According to rev-vdW-DF2, MoTe₂ (molybdenum ditelluride) [P2₁/m] has a cell volume per atom of 25.5 Å³ per atom. In the lab, MoTe2 (P63/mmc) shows a volume of 24.96 Å³/atom (diffraction). At the r2SCAN level, IrPt [Pm-3m] shows a cell volume per atom of 15.1 Å³ per atom. According to AM05, Cd₆S₅Se [P3m1] has a cell volume per atom of 25.7 Å³ per atom. According to PET-OMat-S (machine-learned potential), cubic perovskite strontium ferrate(IV) has a cell volume per atom of 11.9 Å³ per atom. At the CHGNet 0.3.0 (machine-learned potential) level, La₂YLuO₆ [P3m1] (+1.5% uniaxial strain parallel to [11-20]) shows a cell volume per atom of 15.0 Å³ per atom. At the PBEsol level, AlBN2 [P3m1] (-2% uniaxial strain along [11-20]) shows a cell volume per atom of 8.2 Å³ per atom. According to MACE-MPA-0 (machine-learned potential), YAl₂ (yttrium dialuminide) [Fd-3m] has a cell volume per atom of 20.4 Å³ per atom. According to SevenNet-0 (machine-learned potential), thortveitite-type manganese pyrophosphate (-0.5% biaxial strain parallel to (100)) has a cell volume per atom of 11.9 Å³ per atom. Experimentally, unstrained Mn2P2O7 (C2/m) has a volume of 11.45 Å³/atom (diffraction).